Task: estimate the hybrid DFT (HSE06) result for In4NaI5 (R-3m) (biaxial ε∥ = +2.4%, (0001) plane).
Answer: lattice constant a 4.993 Å, lattice constant c 59.00 Å, density 4.368 g/cm³, mean distance to the nearest neighbour 3.471 Å, shortest distance from Na to its first shell of neighbours 3.355 Å and longest distance from Na to its first shell of neighbours 3.355 Å

Q: What does MS2 give for CdPbTe2 (R3m) (remark: doubtful: it includes the strain energy of another functional's geometry)?
A: The energy of formation is -0.21 eV per atom.

Task: estimate the B3LYP result for Ge4RuP4 (P1) (under uniaxial strain of -1.5% in the [100] direction).
Answer: computed band gap 2.42 eV

Task: estimate the AM05 result for Al2LiAgTe4 (I-4).
Answer: volume 30.4 Å³ per atom

Q: What does LAK give for W2B3 (Imm2) (-0.5% biaxial strain in the (100) plane)?
A: The computed band gap is 0.00 eV.

Task: estimate the DFT (r2SCAN) result for Bi4Sc5Se (I4/mmm).
Answer: energy of formation -1.02 eV per atom

Task: estimate the vdW-DF2 result for WTa2S2Se4 (P3m1).
Answer: energy of formation -0.72 eV per atom

Task: estimate the DFT (PBEsol) result for ordered Ge0.875Si0.125 (P-4m2) (biaxial ε∥ = -2.4%, (001) plane).
Answer: volume 21.9 Å³ per atom

Q: What does TM give for NbHf3Se7Te (P3m1) (remark: doubtful: it includes the strain energy of another functional's geometry)?
A: The energy of formation is -1.20 eV per atom.

Q: What does DFT (PBEsol) give for CdGe2O5 (P-1)?
A: The mean electron mass is 0.23 electron masses.

Q: What does PBEsol+D3(BJ) give for Si3CS8 (C2) (remark: doubtful: it includes the strain energy of another functional's geometry)?
A: The energy of formation is -0.37 eV per atom.

Task: estimate the MS0 result for Ba2N6BrF (Pm).
Answer: computed smallest direct gap 4.464 eV

Task: estimate the PET-OMat-S (machine-learned potential) result for CoRuWSi3 (Pmm2).
Answer: volume 14.8 Å³ per atom

Q: What does SevenNet-l3i5 (machine-learned potential) give for GaY2ScN4 (Cmmm)?
A: The volume is 13.1 Å³ per atom.

Task: estimate the HSE06+D3(BJ) result for C2H4N2S2 (P2_1/c) (pressurized to 2 GPa).
Answer: computed smallest direct gap 3.277 eV

Q: What does DFT (PBEsol) give for Ni3Hf3Ge2Si (P-62m)?
A: The volume is 14.7 Å³ per atom.

Q: What does DFT (r2SCAN) give for Sn4Ti7 (R-3m)?
A: The volume is 19.0 Å³ per atom.

Q: What does SevenNet-0 (machine-learned potential) give for RuNi2Pt12 (I4/m)?
A: The energy of formation is 0.00 eV per atom.

Q: What does DFT (r2SCAN) give for Ba2HfBiO6 (P-1) (-1.6% biaxial strain in the (010) plane)?
A: The lattice constant a is 5.922 Å, the lattice constant b is 6.063 Å, the lattice constant c is 5.943 Å, the density is 8.236 g/cm³, the mean distance to the nearest neighbour is 2.210 Å and the shortest distance from O to its first shell of neighbours is 2.058 Å.

Q: What does MACE-MPA-0 (machine-learned potential) give for Ge2Sb2Se5 (P-3m1) (P-3m1 configuration, 43% heteroatomic pairs) (remark: doubtful: it includes the strain energy of another functional's geometry)?
A: The energy relative to the P-3m1 order with 29% unlike pairs is 16.39 meV/atom.

Task: estimate the DFT (LDA) result for IrV5Si2 (P-4m2).
Answer: density of states within about 0.2 eV of the Fermi level 0.665 states/eV per atom

Q: What does r2SCAN+D4 give for hanawaltite (Hg7O3Cl2) (biaxial ε∥ = +2%, (001) plane)?
A: The volume is 22.4 Å³ per atom.
Experimentally, unstrained Hg7O3Cl2 (Pbcm) has a volume of 22.09 Å³/atom (diffraction).

Task: estimate the G0W0+BSE result for rhombohedral S (R-3) (-2.25% biaxial strain in the (11-20) plane).
Answer: binding energy of the lowest direct exciton 0.933 eV, reflectance at 589 nm 15.68 % and refractive index at 589 nm 2.311
Measurements on unstrained S (orthorhombic, Fddd) find a refractive index of 2.08 (mean over the principal directions).

Q: What does DFT (PBEsol) give for In2ZnRh4Fe (P4/mmm)?
A: The volume is 14.7 Å³ per atom.

Q: What does PET-OMat-S (machine-learned potential) give for A15 V3Ge?
A: The lowest optical phonon at the zone centre (negative if imaginary) is 119.8 cm⁻¹.

Task: estimate the DFT (PBEsol) result for Ga3InSb3As (R3m) (under uniaxial strain of -2% in the [11-20] direction).
Answer: computed band gap 0.00 eV

Q: What does MACE-MPA-0 (machine-learned potential) give for Gd2Ba3Se6 (I4/mmm)?
A: The volume is 35.5 Å³ per atom.

Task: estimate the DFT (LDA) result for Zr2TiSe3Te3 (P3m1) (remark: doubtful: it includes the strain energy of another functional's geometry).
Answer: energy of formation -1.05 eV per atom

Task: estimate the PBEsol+DMFT result for IrMn3Ti2Hf2 (Pmmm).
Answer: largest lasting moment of a d shell in the paramagnet 0.478 μB, largest instantaneous moment of a d shell 1.942 μB and mass enhancement of the quasiparticles 1.420

Task: estimate the hybrid DFT (HSE06) result for CoPt7 (Fm-3m) (remark: doubtful).
Answer: longitudinal speed of sound in a polycrystal 4.431 km/s, transverse speed of sound in a polycrystal 2.248 km/s and elastic Debye temperature 304.7 K

Q: What does DFT (PBEsol) give for MgCaRb2Sb2 (P-4m2) (under uniaxial strain of -1% in the [001] direction) (remark: doubtful)?
A: The hole mass (harmonic mean over directions) is 0.822 m_e.

Task: estimate the PBEsol+D3(BJ) result for CB4Cl6O (R3m) (remark: doubtful).
Answer: hole mass (harmonic mean over directions) 4.241 m_e